DFT results

Cr4Si2N7 (space group P-3m1) by DFT (r2SCAN) -> density 4.84 g/cm³, energy above competing phases 73 meV/atom, cohesive energy 5.29 eV/atom, states at Fermi level 0.44 per eV per atom
hexagonal Li2O2 (space group P63/mmc) by DFT-PBE -> computed least direct gap 2.11 eV [experimental value: optical gap 3.0 eV (powder, 295 K, UV/Vis diffuse reflectance)]